TiZn2Si [P4/mmm]
functional: HSE06
cell volume per atom: 14.2 Å³ per atom

wurtzite gallium phosphide
functional: PBEsol
cell volume per atom: 20.1 Å³ per atom
experiment: GaP (F-43m): volume 20.24 Å³/atom (diffraction)

NaScTe2 [R-3m]
functional: r2SCAN
cell volume per atom: 29.0 Å³ per atom

ordered GeS0.4Se0.6 [I4/mmm]
functional: HSE06
cell volume per atom: 21.6 Å³ per atom

Ga4CO4 [I-4]
functional: GFN1-xTB (tight binding)
cell volume per atom: 14.1 Å³ per atom

2H-SiC [P63mc], +1.2% uniaxial strain along [1-100]
functional: GFN1-xTB (tight binding)
cell volume per atom: 11.4 Å³ per atom
experiment: unstrained SiC (P63mc): volume 10.34 Å³/atom (diffraction)

Zn3S2Se [P63mc]
functional: PBEsol
cell volume per atom: 20.2 Å³ per atom

Mg2AlNbO6 [Fm-3m]
functional: r²SCAN+rVV10
cell volume per atom: 10.8 Å³ per atom